[N12] Zr2HfSiO8 (I-4): average electronic part of the relative permittivity = 4.701, isotropically averaged refractive index n(λ → ∞) = 2.168, optical birefringence (extraordinary minus ordinary) = -0.070
[DFT (PBEsol)] Cd6S5Se (Cm), neutral sulfur vacancy (site 4 of 5), relative to the pure elements, supercell of 24 atoms (remark: doubtful: it relaxed to a cell whose proportions differ from the given one's by over 8%): defect formation enthalpy ΔHf = 2.66 eV
[DFT-LDA] CaFeNiAs2 (I-4m2), (100) surface, 7.9 Å film (remark: not the ground state): workfunction = 4.47 eV
[DFT (r2SCAN)] PbCaTe2 (P4/mmm): elastic constant C44 = 15.40 GPa, Poisson's ratio νH in the Hill approximation = 0.250, longitudinal wave velocity of the polycrystalline aggregate = 3.461 km/s, S-wave velocity of the polycrystalline material = 1.998 km/s, Debye temperature from elastic wave velocities = 204.0 K
[HSE03] wurtzite MgSe (P63mc), Ga substituting for Mg, 1 in 24: calculated largest gap near EF = 2.308 eV, calculated energy gap between occupied and unoccupied states = 0.364 eV, total magnetic moment per cell = 1 μB, largest atomic spin magnetic moment = 0.236 μB [measured: undoped MgSe (zinc blende, F-43m): band gap = 4.05 eV (300 K)]
[DFT (PBEsol)] SnGe7 (C2/m), neutral germanium vacancy (site 2 of 5), Ge-rich environment, 32 atoms per supercell: defect formation enthalpy ΔHf = 1.69 eV
[SG4] Sb6Te3Se (Pm): E_form = -0.07 eV atom⁻¹
[DFT (r2SCAN)] Zr5SeO7 (R3m): E_form = -2.95 eV atom⁻¹
[DFT (r2SCAN)] Ge5Si4C (R3m), (11-20) surface, 7.6 Å film: ionization potential = 4.82 eV
[DFT (r2SCAN)] chalcopyrite MgSiAs2 (I-42d), substitutional rhodium impurity at the magnesium site, 1/16 substitution: calculated largest gap near EF = 0.277 eV, calculated energy gap between occupied and unoccupied states = 0.000 eV [measured: undoped MgSiAs2 (I-42d): optical gap = 1.83 eV (at an unstated temperature)]
[TASK] AlIrSc2 (Fm-3m): density of states within about 0.4 eV of the Fermi energy = 0.291 states/eV per atom
[rVV10] PtTe (R-3m), substitutional tungsten impurity at the platinum site, 1/14 substitution: substitution energy = 1.77 eV
[DFT-LDA] Zr2SeTe3 (P-3m1), atomically thin sheet, 3L: workfunction = 5.25 eV
[DFT (PBEsol)] CoRu3Sc4 (I4/mmm), neutral scandium vacancy, 32 atoms/cell: density of states within about 0.4 eV of the Fermi energy = 1.023 states/eV per atom
[rev-vdW-DF2] ZnBaOS (Pca21), neutral native sulfur interstitial, relative to the pure elements, supercell of 32 atoms (remark: doubtful: it includes the strain energy of another functional's geometry): defect formation enthalpy ΔHf = 0.75 eV
[DFT (r2SCAN)] SrBeAsH (P4/nmm), neutral H interstitial, 32-atom cell, from the pure elements: defect formation enthalpy ΔHf = 1.81 eV
[DFT (PBEsol)] Cu2Pt3Co (Pmm2): volume = 13.3 A^3/atom
[r2SCAN+SOC] Li2CsSb (Pmmn), (100) facet, 14.3 Å thick layer: ionization potential = 3.43 eV
[hybrid DFT (HSE06)] Al2Te3 (Cc), (010) facet, 12.7 Å thick layer: calculated bandgap = 1.77 eV [measured: bulk Al2Te3 (phase not stated): band gap = 2.5 eV]
[PET-OMAD-S (machine-learned potential)] Ga3Ir2Sc3 (P31m), substitutional lanthanum impurity at the scandium site, 1/9 substitution: substitution energy = 0.41 eV
[MACE-MPA-0 (machine-learned potential)] Al4Co5Ti (P4/mmm), (101) facet, 11.2 Å thick layer: surface energy per unit area = 2.56 J/m2
[DD-PBE0] CsMg4As3 (P4/mmm), neutral As vacancy (8-fold site), 32-atom cell (remark: doubtful): calculated largest gap near EF = 0.722 eV, total magnetic moment per cell = 0.500 μB, largest atomic spin magnetic moment = 0.007 μB
[DFT-LDA] Al5GaPAs5 (R3), neutral aluminum antisite on the arsenic site (site 2 of 3), relative to the pure elements, supercell of 24 atoms (remark: doubtful: it includes the strain energy of another functional's geometry): defect formation enthalpy ΔHf = 3.24 eV
[hybrid DFT (HSE06)] δ-Al3Pd2 (P-3m1), substitutional tungsten impurity at the aluminum site (6-fold site), 1/18 substitution: density of states within about 0.4 eV of the Fermi energy = 0.287 states/eV per atom
[DFT (PBEsol)] Nb2FeBa3O9 (P-3m1): density of states within about 0.4 eV of the Fermi energy = 0.179 states/eV per atom, spin polarisation of the electronic states near the Fermi level = -98.93 %, GH = 80.77 GPa, VRH Young's modulus = 206.5 GPa, elastic constant C11 = 268.8 GPa, elastic constant C12 = 101.7 GPa
[DFT (r2SCAN)] Ga5In2Sb7 (Cm), substitutional arsenic impurity at the antimony site (site 3 of 7), 1/21 substitution: lattice parameter a = 7.631 Å, unit cell dimension b = 4.404 Å, unit-cell edge length c = 25.36 Å, ⟨d⟩ from the doped site to its 4 NNs = 2.633 Å, change in cell volume per atom = -1.290 %
[r2SCAN+rVV10] Rh7Cr (Fm-3m), neutral oxygen at an interstitial site, Rh-rich environment, 32 atoms per supercell: defect formation enthalpy ΔHf = 1.05 eV
[DFT (PBEsol)] CrK2OF5 (Cmcm): calculated energy gap between occupied and unoccupied states = 0.947 eV
[DFT-LDA] CdK2SbH (P21/m), (100) facet, 7.1 Å thick layer: EA = 0.85 eV
[MS0] GaRbSbH (P3m1), neutral neon at an interstitial site, relative to the pure elements, supercell of 36 atoms (remark: doubtful: it includes the strain energy of another functional's geometry): defect formation enthalpy ΔHf = 0.64 eV
[sX-LDA] HfAg2BaSe4 (I222), (010) facet, 11.4 Å thick layer: calculated bandgap = 2.04 eV
[HSE06+D3] ScBiTe3 (R3m), atomically thin sheet, 1L (remark: doubtful): ionization potential = 5.53 eV